| Compound | Space group | System | Theory | Result | experiment |
|---|---|---|---|---|---|
| NaPF$_{6}$ | Fm$\bar{3}$m, cubic | - | r2SCAN0 | volume 14.4 Å³/atom | volume 13.79 Å³/atom (diffraction) |
| TaN | I41md | no spin | r²SCAN | bulk modulus 359 GPa | TaN (P-6m2): bulk modulus 369 GPa (powder, synchrotron XRD in a diamond anvil cell to 41 GPa) |
| ZnRh$_{2}$Ti | Fm$\bar{3}$m, cubic | - | r²SCAN | formation energy -0.86 eV/atom | - |
| AlAuHf | Pnma, orthorhombic | - | r²SCAN | density 12.39 g/cm³; cohesive energy 5.05 eV/atom; states at Fermi level 0.42 per eV per atom | - |
| TiZrLa$_{2}$O$_{6}$ | P2$_{1}$/c, monoclinic | - | r²SCAN | magnetic moment 0.00 μB/atom | - |
| NbBC | Cmcm, orthorhombic | - | r²SCAN | density 6.77 g/cm³; cohesive energy 7.11 eV/atom; states at Fermi level 0.22 per eV per atom | - |
| PtSr$_{2}$O$_{3}$ | Immm, orthorhombic | - | HSE06 | computed band gap 2.10 eV | - |
| AuLuSe$_{2}$ | C2/m, monoclinic | - | r2SCAN+rVV10 | volume 28.0 Å³/atom | - |
| OsCa$_{3}$NaO$_{6}$ | R$\bar{3}$c, rhombohedral | - | r²SCAN | density 5.17 g/cm³; energy above competing phases -23 meV/atom; cohesive energy 5.42 eV/atom | - |
| ThMoPd6 | P63/mmc | - | r²SCAN | volume 16.8 Å³/atom | - |
| LiLa(CN2)2 | C2/c | - | r²SCAN | volume 12.4 Å³/atom | - |
| K2Tl8Se5 | C2 | - | r2SCAN+rVV10 | volume 31.1 Å³/atom | - |
| (C$_{4}$H$_{4}$N$_{2}$)(Br$_{2}$) | Immm, orthorhombic | - | r2SCAN+D4 | magnetic moment 0.00 μB/atom | - |
| Ba2BiScO6 | Fm-3m | - | PBE | density 6.86 g/cm³; energy above competing phases -68 meV/atom; cohesive energy 5.32 eV/atom | - |
| Al$_{3}$La$_{2}$I$_{12}$Br$_{3}$ | C2, monoclinic | - | r²SCAN | volume 69.8 Å³/atom | - |
| Ga$_{8}$NiZr$_{2}$ | P4/mmm, tetragonal | - | r²SCAN | shear modulus 43.5 GPa; Young's modulus 115 GPa | - |